Computed values

r2SCAN+U run on Lu2MoO6 (P321, No. 150) finished: shear modulus μ = 51 GPa, Young's modulus = 136 GPa
r2SCAN run on SrCa3Al3Si5 (P3m1) finished: shear modulus μ = 37 GPa, Young's modulus = 91 GPa
r2SCAN run on Pt2AlSi3 (P-4m2, No. 115) finished: shear modulus μ = 44 GPa, Young's modulus = 122 GPa
r2SCAN run on Cu6TiWTe8 (F-43m, No. 216) finished: shear modulus μ = 22 GPa, Young's modulus = 55 GPa
r2SCAN run on BaMgCdBiSb (P2/m, No. 10) finished: shear modulus μ = 23 GPa, Young's modulus = 57 GPa
r2SCAN run on Cd2SeS (Pna21) finished: shear modulus μ = 16 GPa, Young's modulus = 43 GPa
r2SCAN run on LuGaO3 (P63/mmc, No. 194) finished: shear modulus μ = 84 GPa, Young's modulus = 220 GPa
r2SCAN run on SrCaScN2 (P3m1, No. 156) finished: shear modulus μ = 20 GPa, Young's modulus = 53 GPa
r2SCAN+rVV10 run on ScNi (Pm-3m) finished: shear modulus μ = 50 GPa, Young's modulus = 132 GPa
r2SCAN+rVV10 run on AuAsTe (C2/c, No. 15) finished: shear modulus μ = 23 GPa, Young's modulus = 58 GPa
r2SCAN run on Pb8MnTi7O24 (P4mm, No. 99) finished: shear modulus μ = 45 GPa, Young's modulus = 112 GPa
r2SCAN run on Ti4Fe5Sb4 (P-43m) finished: shear modulus μ = 62 GPa, Young's modulus = 159 GPa
r2SCAN run on Mg4NiGe (Cmce) finished: shear modulus μ = 40 GPa, Young's modulus = 99 GPa
r2SCAN run on Si3N4 (trisilicon tetranitride) (P3, No. 143) finished: shear modulus μ = 142 GPa, Young's modulus = 357 GPa; vs experiment: Si3N4 (P63/m): Young's modulus = 320 GPa (ceramic, hot-pressed, 0% open porosity); Si3N4 (phase not stated): shear modulus = 121.4 GPa (ceramic, ultrasonic sound velocity)
r2SCAN run on gamma-lithium beryllium silicate finished: shear modulus μ = 70 GPa, Young's modulus = 174 GPa
r2SCAN run on Ca2ScNbO6 (R3) finished: shear modulus μ = 79 GPa, Young's modulus = 203 GPa
r2SCAN+rVV10 run on Be9Sb2SiTe8 (P-4m2, No. 115) finished: shear modulus μ = 43 GPa, Young's modulus = 105 GPa
r2SCAN run on Tm5Pb3Ge (C2/m, No. 12) finished: shear modulus μ = 34 GPa, Young's modulus = 87 GPa
r2SCAN+U run on CaMo2O4 (Fd-3m, No. 227) finished: shear modulus μ = 25 GPa, Young's modulus = 72 GPa
r2SCAN+rVV10 run on In4ON3 (P-43m, No. 215) finished: shear modulus μ = 43 GPa, Young's modulus = 117 GPa
r2SCAN+rVV10 run on Ba2SbI (R-3m) finished: shear modulus μ = 14 GPa, Young's modulus = 34 GPa
r2SCAN+D4 run on LiB (lithium monoboride) (R-3m, No. 166) finished: shear modulus μ = 39 GPa, Young's modulus = 87 GPa
r2SCAN run on SrS2O6 (strontium dithionate) (R-3, No. 148) finished: shear modulus μ = 16 GPa, Young's modulus = 44 GPa
r2SCAN+rVV10 run on hexagonal tantalum disilicide finished: shear modulus μ = 160 GPa, Young's modulus = 378 GPa; vs experiment: shear modulus = 151 GPa (295 K, resonant ultrasound spectroscopy), Young's modulus = 357 GPa